Simulation summary

Formula; Symmetry; Case; Theory; Remark; Result; experiment
orthorhombic PdYMg; Pnma, no. 62; -; r²SCAN; -; ΔHf -0.70 eV per atom; -
Ti2ZrHfSe8; -; As substituting for Se (next to 2 Ti and 1 Zr) in a sheet, 1-in-32 replacement; r²SCAN; -; "a-axis lattice constant 7.355 Å; b-axis length 12.73 Å; z_max − z_min of the atomic positions 3.142 Å; average nearest-neighbor distance at the 3-coordinate dopant site 2.561 Å; areal strain based on area per atom -0.556 %"; -
rhombohedral Al5Mo; R32, no. 155; -; PET-OMat-S (machine-learned potential); -; average volume per atom 15.4 Å³ per atom; Al5Mo (R-3c): volume = 15.47 Å³/atom (diffraction)
monoclinic Sc4PSe2S; P2/m, no. 10; Cl substituting for S, 1-in-4 replacement; r²SCAN; -; DOS within ~0.4 eV of EF 0.471 states/eV per atom; -
Rh; -; (0001) film, about 13 Å thick; r²SCAN; -; DOS within ~0.2 eV of EF 1.651 states/eV per atom; -
monoclinic Mo2WTaN4; C2, no. 5; neutral N self-interstitial, 24-atom supercell; HSEsol+SOC; -; DOS within ~0.4 eV of EF 0.297 states/eV per atom; -
triclinic Zr4I4BrCl3; P1, no. 1; -; PET-OMat-S+D3(BJ) (machine-learned potential); -; ΔHf -1.50 eV per atom; -
CsAlC2O6; R-3; neutral Ar interstitial, 40-atom cell, from the pure elements; PBEsol; -; ΔEf 1.56 eV; -
trigonal Cr2SbTe6(11-20); P-31m, no. 162; 10.5 Å thick film; PBEsol+DMFT; not the ground state; calculated bandgap energy 0.00 eV; -
monoclinic GaY6Te5; C2/m, no. 12; neutral missing Y atom (site 2 of 2), vs. pure elements, 36 atoms/cell; HSE06; doubtful: it includes the strain energy of another functional's geometry; ΔEf 1.62 eV; -
Co2PdNi2; R-3m; -; LDA; -; magnetization M 0.95 μ_B/atom; -
trigonal AlMoN2(11-20); P3m1, no. 156; 6.0 Å thick film; r²SCAN; -; surface energy σ 1.25 J/m2; -
tetragonal Ir2LaGe2; P4/nmm, no. 129; -; PBEsol; -; DOS within ~0.2 eV of EF 0.570 states/eV per atom; -
monoclinic AlIn3Se6; Cm, no. 8; Sn substituting for In (4-fold site), 1-in-12 replacement; r2SCAN+D3(BJ); -; "a-axis lattice constant 6.830 Å; b-axis length 3.930 Å; unit-cell edge length c 19.28 Å; average nearest-neighbor distance at the 4-coordinate dopant site 2.711 Å; ΔV/V (per-atom volumes) -0.703 %"; -
orthorhombic GaAlInN3; Pmn21, no. 31; -; HSE06; -; average bond length from Al to its 4 closest atoms 1.901 Å; -
tetragonal HgBeS2; I-42d, no. 122; -; MACE-MPA-0+D3(BJ) (machine-learned potential); -; "elastic modulus C44 47.05 GPa; ν (Hill average) 0.325; polycrystalline longitudinal sound velocity 4.465 km/s; shear sound speed (polycrystalline) 2.273 km/s; Debye temperature (elastic) 285.9 K"; -
triclinic Sn2W2Te3S5; P1, no. 1; -; rVV10; doubtful: the cells may differ in a second way, such as a distortion that only some of them made, so their differences needn't come from the stated change; B0 27 GPa; -
orthorhombic Ga2In3AsSb4(100); Imm2, no. 44; 4.4 Å thick film; BEEF-vdW; -; electron affinity 4.15 eV; -
AlRhCl6; -; Ni substituting for Rh in a sheet, 1-in-4 replacement; PBEsol; -; "net spin magnetisation per cell 1 μB; maximum local spin moment 0.812 μB"; -
triclinic SnGe6; P-1, no. 2; Si substituting for Sn, 1-in-4 replacement; SG4; doubtful: it includes the strain energy of another functional's geometry; substitution energy -0.07 eV; -
tetragonal GaNi5As; P4/mmm, no. 123; Co substituting for As, 1-in-4 replacement; r²SCAN; -; "a-axis lattice constant 3.613 Å; unit-cell edge length c 6.371 Å; average nearest-neighbor distance at the 8-coordinate dopant site 2.333 Å; ΔV/V (per-atom volumes) -0.154 %"; -
Ag12SiGeS2O16; I-4m2; -; MACE-MPA-0 (machine-learned potential); -; "modulus of rigidity (Hill average) 20.91 GPa; modulus of elasticity (Hill average) 56.83 GPa; highest Gamma-point phonon wavenumber of the calculated cell 977.6 cm-1; enthalpy of mixing ΔH_mix from the I41/amd end members Ag6SiSO8 and Ag6GeSO8 0.263 meV atom⁻¹; ν (Hill average) 0.359; polycrystalline longitudinal sound velocity 3.932 km/s"; -
monoclinic AlCu3Pt4(100); C2/m, no. 12; 9.9 Å thick film; r2SCAN+SOC; doubtful: it includes the strain energy of another functional's geometry; surface energy σ 1.99 J/m2; -
Janus SnSSe; P3m1; sheet, 5 layers; LDA; -; harmonic average of the effective mass of holes over crystal directions 0.710 m0; -
monoclinic gallium(II) iodide(100); C2, no. 5; 8.2 Å thick film; rMS-RPBEl; doubtful: it includes the strain energy of another functional's geometry; surface energy σ -0.04 J/m2; -
orthorhombic Ge3Si(010); Pmm2, no. 25; H-capped slab of thickness 19.5 Å; r2SCAN+D3(BJ); -; electron affinity 3.70 eV; -
tetragonal SrBaTe2(110); P4/mmm, no. 123; 17.0 Å thick film; r²SCAN; -; electron affinity 2.44 eV; -
VRh; P2/m; (001) surface, 19.5 Å film; r²SCAN; -; DOS within ~0.2 eV of EF 0.860 states/eV per atom; -
tetragonal Cu2AgMg3(110); P4/mmm, no. 123; 6.6 Å thick film; r²SCAN; -; electron work function 3.97 eV; -
trigonal TaHf2Se4Te2; P3m1, no. 156; neutral missing Se atom (site 3 of 4), 36-atom supercell; r²SCAN; -; DOS within ~0.4 eV of EF 0.388 states/eV per atom; -
triclinic Cs3Te2Se2; P-1, no. 2; -; HSE06; doubtful: it includes the strain energy of another functional's geometry; ΔHf -0.86 eV per atom; -
tetragonal Al3Mo4; I4/mmm, no. 139; Pb substituting for Al (next to 8 Al and 6 Mo), 1-in-15 replacement; r2SCAN+SOC; doubtful: it includes the strain energy of another functional's geometry; substitution energy 2.09 eV; -